Computed values

HfSe2, sheet, two monolayers stacked with a 180° twist, selenium above selenium by PBE+D3(BJ) => a-axis length 3.724 Å, avg. NN distance rNN 2.669 Å, distance between the outermost atomic planes 9.859 Å, center-to-center interlayer distance 6.693 Å
Co3Ni (space group Imm2, No. 44) by LDA (remark: doubtful: it includes the strain energy of another functional's geometry) => formation energy from the elements 0.00 eV/atom
KLiTaNbO6 (space group R3, No. 146), superlattice period 1 + 1 by PBE (remark: doubtful: it includes the strain energy of another functional's geometry) => formation energy from the elements -2.56 eV/atom
Au3CuSn2Sb2 (space group P2, No. 3), superlattice period 2 + 2 by r2SCAN => formation energy from the elements -0.05 eV/atom
Sn2Ge2SSeTe2 (space group Pm), 4 + 4 superlattice by rev-vdW-DF2 (remark: doubtful: the gap is so narrow that the bands may be inverted) => hole conductivity effective mass (directional harmonic mean) 0.229 m_e
SrGe2 (space group P6/mmm) by PBE+D3(BJ) => D(E) averaged from about 0.4 eV below to about 0.4 eV above EF 0.435 states/eV per atom
ZrTiSe4 (space group P-3m1, No. 164), superlattice period 1 + 1 by PBE+D3(BJ) => D(E) averaged from about 0.4 eV below to about 0.4 eV above EF 0.270 states/eV per atom
GdN (space group Fm-3m) by HSE06 => maximum atom-resolved spin moment 6.879 μB; vs measured: GdN (Fm-3m): ordered moment = 7 μB (film, 79.4 nm, for Gd, SQUID saturation magnetisation)